Calculated properties

Q: What does MACE-MPA-0 (machine-learned potential) give for Pd2HgNiO4 (space group C2/m)?
A: The lowest optical phonon frequency at Γ (imaginary shown as negative) is 72.06 cm^-1.

Task: estimate the PBE result for RbTlF4 (space group #127).
Answer: lowest optical phonon frequency at Γ (imaginary shown as negative) -84.31 cm^-1, average high-frequency dielectric constant 2.451 and direction-averaged n(0) 1.566

Task: estimate the PBE result for MgZnO2 (space group #160).
Answer: lowest optical phonon frequency at Γ (imaginary shown as negative) 120.5 cm^-1, average high-frequency dielectric constant 3.829 and direction-averaged n(0) 1.957

Q: What does EAM (force field) give for FePt3Ni2 (space group #10)?
A: The lowest optical phonon frequency at Γ (imaginary shown as negative) is 51.11 cm^-1.

Task: estimate the PET-OMat-S (machine-learned potential) result for V2RuNiSi2 (space group R3m).
Answer: lowest optical phonon frequency at Γ (imaginary shown as negative) 123.3 cm^-1

Q: What does r2SCAN give for TiSiC2 (space group #186)?
A: The lowest optical phonon frequency at Γ (imaginary shown as negative) is 106.4 cm^-1.

Q: What does LDA give for Na2Cd3Te4 (space group P-43m) (on the lattice of Na2Mg3Te4)?
A: The lowest optical phonon frequency at Γ (imaginary shown as negative) is 38.44 cm^-1.

Task: estimate the PBE result for rhombohedral LiNbO3 (space group #161) (ε_[11-20] = +0.8%, uniaxial).
Answer: lowest optical phonon frequency at Γ (imaginary shown as negative) 141.0 cm^-1

Q: What does PET-OMAD-S (machine-learned potential) give for CGeSi14 (space group #111)?
A: The lowest optical phonon frequency at Γ (imaginary shown as negative) is 97.55 cm^-1.

Q: What does PBE+D3(BJ) give for GeSSe (space group #186)?
A: The lowest optical phonon frequency at Γ (imaginary shown as negative) is 26.41 cm^-1.

Q: What does PBEsol give for Au2PdIn (space group #123)?
A: The lowest optical phonon frequency at Γ (imaginary shown as negative) is 76.82 cm^-1.

Task: estimate the PBEsol result for α-WO3 (space group #130) (external pressure of 2 GPa).
Answer: lowest optical phonon frequency at Γ (imaginary shown as negative) -85.61 cm^-1

Measurements on Si3N4 (P63/m) find an electronic permittivity of 4.
Task: estimate the r2SCAN result for beta-Si3N4 (space group P63/m) (started as P63/m).
Answer: lowest optical phonon frequency at Γ (imaginary shown as negative) 185.3 cm^-1 and average high-frequency dielectric constant 4.004

Q: What does PBEsol give for InBP2 (space group #156)?
A: The lowest optical phonon frequency at Γ (imaginary shown as negative) is 71.06 cm^-1.

Task: estimate the PBE result for RhPt2 (space group #164) ((0001) plane strained biaxially by +0.75%).
Answer: lowest optical phonon frequency at Γ (imaginary shown as negative) 75.71 cm^-1

Q: What does PBE+D3(BJ) give for Si2CO2 (space group #119)?
A: The lowest optical phonon frequency at Γ (imaginary shown as negative) is 265.6 cm^-1, the average high-frequency dielectric constant is 3.865, the direction-averaged n(0) is 1.966 and the signed birefringence (nε − nω) is -0.244.

Q: What does SevenNet-l3i5 (machine-learned potential) give for In4Al2N3As3 (space group #156)?
A: The lowest optical phonon frequency at Γ (imaginary shown as negative) is 28.75 cm^-1.

Q: What does PET-OMAD-S+D3(BJ) (machine-learned potential) give for HgZnSeTe (space group #160)?
A: The lowest optical phonon frequency at Γ (imaginary shown as negative) is 24.67 cm^-1.

Task: estimate the PBE+D3(BJ) result for β-GaS (space group P63/mmc) (-2.25% biaxial strain in the (0001) plane, other dimensions held).
Answer: lowest optical phonon frequency at Γ (imaginary shown as negative) 31.85 cm^-1

Q: What does PBEsol give for hcp Mg ((11-20) plane strained biaxially by -1.6%)?
A: The lowest optical phonon frequency at Γ (imaginary shown as negative) is 130.4 cm^-1.

Task: estimate the MACE-MPA-0+D3(BJ) (machine-learned potential) result for AuAgO8Cl2 (space group #160).
Answer: lowest optical phonon frequency at Γ (imaginary shown as negative) -78.82 cm^-1

Q: What does MACE-MPA-0 (machine-learned potential) give for Pb2TiHfO6 (space group #38)?
A: The lowest optical phonon frequency at Γ (imaginary shown as negative) is -66.14 cm^-1.

Task: estimate the rev-vdW-DF2 result for Hf3S4Se2 (space group #164).
Answer: lowest optical phonon frequency at Γ (imaginary shown as negative) -25.86 cm^-1

Q: What does PBE give for anatase TiO2 (space group #141)?
A: The lowest optical phonon frequency at Γ (imaginary shown as negative) is 119.3 cm^-1.